crystal; symmetry; system; method; remark; result; measured
GaAl₃N₄; Cm; neutral nitrogen monovacancy (site 1 of 4), 32-atom supercell, -2.25% in-plane biaxial strain, (001)-oriented (hexagonal parent {10-11}); PBEsol; -; "mean radial shift ⟨Δr⟩ of the defect's first neighbours (negative if inward) -0.044 Å; displacement d_max of the most displaced host atom 0.108 Å"; -
CuAu-ordered InGaSb2; P-4m2; -; PBE; -; ΔH_mix relative to InSb (F4̄3m) and GaSb (F4̄3m) 15.19 meV/atom; -
LiZn; Pm3̄m; -; PBEsol; -; "average DOS within approximately ±0.2 eV of the Fermi level 0.301 states/eV per atom; average Fermi velocity 10.40 10⁵ m/s"; -
alpha-cristobalite GeO₂; -; (0 0 1)-oriented surface, 9.0 Å thin film; vdW-DF; doubtful: it includes the strain energy of another functional's geometry; surface formation energy 1.36 J m⁻²; -
ZrTe₂; P3̄m1; -; PET-OMAD-S (machine-learned potential); doubtful: it includes the strain energy of another functional's geometry; formation energy per atom -0.89 eV atom⁻¹; formation enthalpy -294.1 kJ/mol (powder, 298.15 K, fluorine combustion calorimetry)
SnSiGe₂; P1; neutral antisite silicon on the germanium sublattice (site 4 of 4), 32-atom simulation cell, with respect to the elemental phases; PBEsol; doubtful: it includes the strain energy of another functional's geometry; energy of formation 0.14 eV; -
Hf6S10TeSe; -; sheet; LDA; doubtful: it includes the strain energy of another functional's geometry; formation energy per atom -1.52 eV atom⁻¹; -
Fe2P-type Pt₂Ge; -; (101̄0)-oriented surface, 11.8 Å thin film; PBEsol; -; work function Φ 5.14 eV; -
Li₄NF; I4₁/a; (0 0 1)-oriented surface, 7.4 Å thin film; PBE; -; computed E_g (direct) 1.038 eV; -
AuSn4; C2/c; -; PBEsol; -; "unit-cell parameter a 6.545 Å; b lattice parameter 11.79 Å; unit-cell edge length c 6.464 Å"; -
IrPtSi₂; Pmc2₁; (0 1 0)-oriented surface, 12.2 Å thin film; LDA; doubtful; average DOS within approximately ±0.2 eV of the Fermi level 0.213 states/eV per atom; -
NbW2MoSe8; P-6m2; neutral Se-on-W antisite, 36-atom cell, from the pure elements; optB88-vdW; doubtful: it includes the strain energy of another functional's geometry; energy of formation 4.44 eV; -
4H-SiC; P63mc; -; PET-OMat-S (machine-learned potential); -; formation energy per atom -0.26 eV atom⁻¹; formation enthalpy -66.6 kJ/mol (4H)
BeZnS₂; P3m1; neutral antisite beryllium on the zinc sublattice, 36-atom supercell at -3% equibiaxial strain parallel to (0001), pure elements as reservoirs; MACE-MPA-0 (machine-learned potential); -; energy of formation -0.91 eV; -
PbSrNb₂O₆; I4̄2m; -; SevenNet-0 (machine-learned potential); -; formation energy per atom -2.38 eV atom⁻¹; -
Ag₂In; R3m; (112̄0)-oriented surface, 6.1 Å thin film; LDA; doubtful; average DOS within approximately ±0.2 eV of the Fermi level 0.410 states/eV per atom; -
ZnAl₆SiN₈; Pm; neutral aluminum monovacancy (site 1 of 4), 32-atom simulation cell, with respect to the elemental phases; r2SCAN; -; energy of formation 9.24 eV; -
cubic double perovskite Ba₂YNbO₆; -; (1 1 0)-oriented surface, 6.0 Å thin film; PBEsol; -; E_vac − E_VBM 5.03 eV; -
Si4GeC3; P-43m; neutral Ge vacancy, 32-atom cell; SCAN; doubtful; average DOS within approximately ±0.4 eV of the Fermi level 0.149 states/eV per atom; -
W₃MoS₇Se; P3m1; antimony-for-selenium substitution, on 1 of 4 sublattice sites; LDA; doubtful: the moment doesn't fit the electron count, so bands are partly filled on this k-mesh; "net spin magnetization integrated over the cell 0.568 Bohr magnetons; maximum local spin moment 0.061 Bohr magnetons"; -
B₂CTe; P3m1; 2D sheet, 2-layer-thick film; MS2; -; average DOS within approximately ±0.2 eV of the Fermi level 0.260 states/eV per atom; -
In₂AlAs₂Sb; Imm2; -; SevenNet-l3i5 (machine-learned potential); -; "shear modulus (VRH average) 20.43 GPa; E_VRH 53.92 GPa; polycrystalline Poisson's ratio ν (Hill average) 0.319; estimated Vickers hardness (empirical correlation) 3.085 GPa; polycrystalline longitudinal sound velocity 3.961 km/s; shear sound speed (polycrystalline) 2.041 km/s"; -
Ga₃AlN₄; P3m1; (112̄0)-oriented surface, 4.8 Å thin film; PBEsol; -; computed E_g (direct) 1.308 eV; Ga3AlN4 (alloy, P63mc): band gap 3.95 eV (film, 106 nm, 300 K, spectroscopic ellipsometry)
alpha-Ga4GeO8; C2/m; Zn substituting for Ga (6-fold site), 1 in 8; PBEsol; doubtful: it includes the strain energy of another functional's geometry; energy of substitution 3.16 eV; -